DFT results

LDA run on TeSO4 (C2/c) (remark: doubtful) finished: CBM effective mass = 2.19 mₑ
r²SCAN+rVV10 run on C19Cr2Fe3O19Sb2 (P-1, #2), uniaxial [010] strain of -1% (remark: doubtful) finished: directionally averaged hole effective mass (harmonic mean) = 4.054 mₑ
optB88-vdW run on L10 AuCu (P4/mmm, #123), (100)-plane biaxial strain: -1.5% finished: atomic volume = 15.0 A^3/atom [experimental value: unstrained AuCu (P4/mmm): volume = 14.39 Å³/atom (diffraction)]
LDA run on BaMoSe3 (P63/mmc, #194), external pressure of 4 GPa finished: electronic density of states near the Fermi level (within about 0.2 eV) = 0.464 states/eV per atom, spin polarization near the Fermi level = 59.39 %, largest single-site spin moment (m_max) = 1.294 Bohr magnetons
vdW-DF3-opt1 run on AsSb (Fm-3m, #225) (remark: doubtful: it includes the strain energy of another functional's geometry) finished: E_form = 0.05 eV/atom
HSE06+D3 run on HP1-SiS2 (P21/c, #14) finished: a-axis length = 6.399 Å, cell length b = 7.884 Å, unit cell dimension c = 5.863 Å, crystal density = 2.133 g/cc, mean nearest-neighbor separation = 2.123 Å, conventional unit-cell parameter β = 103.9 ° [experimental value: SiS2 (orthorhombic, Ibam): density = 2.02 g/cm³]
HSE run on Pd4InSn2Sb (Pmm2, #25) finished: calculated band gap = 0.00 eV
MACE-MPA-0 (machine-learned potential) run on In6NSb2PAs2 (Cm, #8), (001)-plane biaxial strain: +1.2% finished: atomic volume = 28.6 A^3/atom
r²SCAN run on Ti6O (P-31c, #163), (0001)-plane biaxial strain: +1% finished: a-axis length = 5.160 Å, unit cell dimension c = 9.411 Å, crystal density = 4.640 g/cc, mean nearest-neighbor separation = 2.097 Å, minimum first-shell coordination distance d_min of O = 2.097 Å, longest O bond length in the first coordination shell = 2.097 Å [experimental value: unstrained Ti6O (P-31c): a = 5.14, c = 9.48 Å (diffraction)]
SevenNet-0 (machine-learned potential) run on CaCuAuSn2 (Cm, #8) finished: atomic volume = 23.5 A^3/atom
GGA-PBEsol run on MgPd4Ag4 (I4/mmm, #139), (110)-plane biaxial strain: +3% finished: electronic density of states near the Fermi level (within about 0.2 eV) = 0.348 states/eV per atom, strain energy E_s = 8.654 meV atom⁻¹, average in-plane stress (σ_xx + σ_yy)/2 (tensile > 0) = 2.722 GPa
PET-OMat-S (machine-learned potential) run on CrP (Cmcm, #63) finished: atomic volume = 11.9 A^3/atom [experimental value: CrP (Pnma): volume = 12.47 Å³/atom (diffraction)]